Calculated properties

At the DFT (r2SCAN) level, PmAg5Zn [I-4m2] shows a V/N of 19 Å^3/atom.
According to DFT-PBE, KVNiAs2 [I-4m2] has a V/N of 21 Å^3/atom.
At the r2SCAN+D4 level, rock-salt HgTe [Fm-3m] shows a V/N of 28 Å^3/atom. Experimentally, HgTe (F-43m) has a volume of 33.50 Å³/atom (diffraction).
According to r2SCAN+rVV10, V(OH)2 [P-3m1] has a V/N of 8 Å^3/atom.